Q: What does r²SCAN give for orthorhombic TaZr2N3 (Immm)?
A: The D(E) averaged from about 0.2 eV below to about 0.2 eV above EF is 0.348 states/eV per atom.

Task: estimate the GGA-PBEsol result for orthorhombic magnesium orthovanadate (Mg3V2O8) (Cmce) (+3.6% strain along the [001] axis, no transverse cell relaxation).
Answer: calculated energy gap 3.31 eV
In the lab, unstrained Mg3V2O8 (Cmce) shows an optical gap of 3.85 eV (fundamental absorption boundary, optical absorption).

Task: estimate the GGA-PBEsol result for rhombohedral NaAsTe2 (R-3m).
Answer: elastic tensor component C13 21.80 GPa, elastic tensor component C33 49.85 GPa, elastic tensor component C44 19.60 GPa, Voigt-Reuss-Hill Poisson ratio ν_VRH 0.258, longitudinal acoustic velocity (polycrystalline average) 3.466 km/s and transverse elastic wave velocity in the polycrystal 1.979 km/s

Q: What does HISS+SOC give for In3GaAs3Sb (Pm) (+0.75% uniaxial strain along [001])?
A: The calculated energy gap is 0.19 eV.

Q: What does r²SCAN give for monoclinic MgSiPAs (Cc)?
A: The relative permittivity εr (electronic contribution, averaged over directions) is 8.220 and the long-wavelength index of refraction (isotropic average) is 2.867.

Task: estimate the r²SCAN result for orthorhombic germanium oxide (GeO2) (Pna21) ([100] axis strained uniaxially by +0.5%).
Answer: E(ε) − E(0) 0.050 meV/atom and longitudinal stress in uniaxial tension (+) or compression (−) 0.209 GPa

Task: estimate the LDA result for hexagonal ZrHfAsP (P63mc) (remark: doubtful: it includes the strain energy of another functional's geometry).
Answer: formation energy per atom -1.37 eV per atom

Q: What does PET-OMat-S (machine-learned potential) give for orthorhombic IrRuLa4 (Cmmm)?
A: The shear modulus (VRH average) is 17.57 GPa, the isotropic Young's modulus in the Voigt–Reuss–Hill (VRH) scheme is 47.55 GPa, the Voigt-Reuss-Hill Poisson ratio ν_VRH is 0.353, the longitudinal acoustic velocity (polycrystalline average) is 3.305 km/s, the transverse elastic wave velocity in the polycrystal is 1.574 km/s and the θD from elastic constants is 164.1 K.

Task: estimate the LDA result for CsCl-type barium monotelluride (-1.5% biaxial strain parallel to (001), zero out-of-plane strain).
Answer: calculated energy gap 0.62 eV

Q: What does MACE-MPA-0 (machine-learned potential) give for cubic Cu2CdMg (Fm-3m)?
A: The lowest optical-branch frequency at the BZ center (negative for an imaginary mode) is 107.5 cm⁻¹.

Task: estimate the LAK result for orthorhombic lead monoxide (PbO) (Pnma).
Answer: calculated minimum direct energy gap 2.448 eV
In experiments on PbO (P4/nmm), the smallest direct gap is 2.84 eV (300 K, optical absorption).

Task: estimate the AM05 result for tetragonal Al4Rh3Ru (P4/mmm).
Answer: D(E) averaged from about 0.2 eV below to about 0.2 eV above EF 0.218 states/eV per atom